First-principles data

In the lab, MgIn2S4 (Fd-3m) shows a volume of 21.80 Å³/atom (diffraction). With r²SCAN, we obtain for magnesium indium sulfide [P-42m] an average volume per atom of 25.3 Å3/atom.
With r²SCAN, we obtain for MgAg2SnTe4 [I-4] (+2.4% uniaxial strain along [100]) an average volume per atom of 33.8 Å3/atom.
As measured, AgGaSe2 (I-42d) has a volume of 24.26 Å³/atom (diffraction). With GGA-PBEsol, we obtain for chalcopyrite silver gallium selenide an average volume per atom of 24.3 Å3/atom.
With PBEsol+DMFT, we obtain for Zr₂NiS₄ [Cm] a theoretical VBM–CBM gap of 0.22 eV.